Simulation summary

ordered LaPdZn₀.₅Hg₀.₅Ga₂ [C222]
functional: BEEF-vdW
remark: doubtful: the cell and its end members may not have kept one structure
mixing enthalpy with respect to I-4m2 LaPdZnGa₂ and I-4m2 LaPdHgGa₂: -5.355 meV atom⁻¹

ZrTiMo2N4 [Pmmm]
functional: AM05
remark: doubtful: it includes the strain energy of another functional's geometry
E_f: -1.20 eV/atom

Mg₂AgGaS₄ [I-42m]
functional: PET-MAD-S 1.6 (machine-learned potential)
wavenumber of the lowest-lying optical phonon at the Brillouin zone centre (negative if imaginary): 60.14 cm^-1

La₅LuIn₂N₂ [I4/mmm]
functional: r2SCAN
remark: without LO-TO splitting
highest Γ-point phonon frequency: 397 cm^-1

Y₂IrNi₃ [R-3m], on the lattice of Sc2IrNi3
functional: HSE06
computed bandgap energy: 0.00 eV

KBiSSe [R3m]
functional: PBEsol
bulk modulus K: 38 GPa

NaLi₂SbBr₆ [R-3]
functional: PET-OMat-S (machine-learned potential)
Voigt–Reuss–Hill shear modulus: 6.57 GPa
polycrystalline Young's modulus (Hill): 16.79 GPa
elastic stiffness constant C11: 30.98 GPa
elastic stiffness constant C12: 10.51 GPa
elastic stiffness constant C13: 6.09 GPa
elastic stiffness constant C33: 14.82 GPa

BaCaBiSbO₆ [R3]
functional: evGW0@PBEsol
computed bandgap energy: 3.51 eV

ZrMo₃Se₂Te₆ [P3m1]
functional: r2SCAN+rVV10
volume: 25.6 Å³/atom

hexagonal-diamond Ge [P63/mmc], -1% uniaxial strain along [1-100]
functional: GFN1-xTB (tight binding)
volume: 24.2 Å³/atom
experiment: unstrained Ge (Fd-3m): volume = 22.63 Å³/atom (298 K, diffraction)

ordered SrSe₀.₈Te₀.₂ [Immm], +2.4% uniaxial strain along [001]
functional: r2SCAN
lattice parameter along the a axis: 4.447 Å
cell length b: 6.364 Å
unit-cell parameter c: 23.04 Å
density: 4.489 g cm⁻³
mean nearest-neighbor separation: 3.155 Å
min. Te–1NN distance: 3.182 Å

BeCd₃Se₂Te₂ [C2]
functional: LDA
computed bandgap energy: 0.87 eV

Y₃Ru₂Ni [P4/mmm], +2% biaxial strain in the (110) plane, other dimensions held
functional: HSE06
computed bandgap energy: 0.00 eV

Pd2B [Pnnm]
functional: r2SCAN-L
volume: 12.9 Å³/atom
experiment: volume = 12.47 Å³/atom (diffraction)

Sc2InTe2S2 [C2/m]
functional: PET-OMat-S (machine-learned potential)
E_f: -1.18 eV/atom

BaSbO₃ [R-3], -1.5% biaxial strain in the (11-20) plane
functional: HSE06
computed bandgap energy: 1.66 eV
experiment: unstrained BaSbO3 (breathing-distorted cubic perovskite, Fm-3m): smallest direct gap = 2.54 eV (powder, 300 K, diffuse reflectance spectroscopy)

VRuRhPt [Pmmm]
functional: PET-OMat-S (machine-learned potential)
volume: 14.0 Å³/atom

CaCo2Ge2 [I4/mmm]
functional: HSEsol
remark: without LO-TO splitting
highest Γ-point phonon frequency: 327 cm^-1

PSeCl [P3m1]
functional: PET-OMat-S+D3(BJ) (machine-learned potential)
elastic stiffness constant C44: 8.84 GPa
Poisson's ratio (Hill): 0.256

delafossite YCuO₂ [R-3m], -1% uniaxial strain along [11-20]
functional: HISS
computed bandgap energy: 4.47 eV
experiment: unstrained YCuO2 (phase not stated): optical gap = 3.5 eV

Mg2SeS [P3m1], 3 + 3 superlattice
functional: r2SCAN
volume: 24.3 Å³/atom

α′-Ga₂S₃ [Cc], -1% uniaxial strain along [010]
functional: HSE06
computed direct gap Eg,dir: 2.924 eV
strain energy per atom: 0.373 meV atom⁻¹
uniaxial stress (+ tensile, − compressive): -0.529 GPa
experiment: unstrained Ga2S3 (monoclinic, Cc): band gap = 3.05 eV (single crystal, 300 K, thermoreflectance)

Mg2Sc2Ni [I4/mmm], -1% biaxial strain in the (001) plane
functional: r2SCAN
wavenumber of the lowest-lying optical phonon at the Brillouin zone centre (negative if imaginary): 119.3 cm^-1

K₂SCl₆ [Fm-3m]
functional: PET-OMAD-S (machine-learned potential)
E_f: -1.07 eV/atom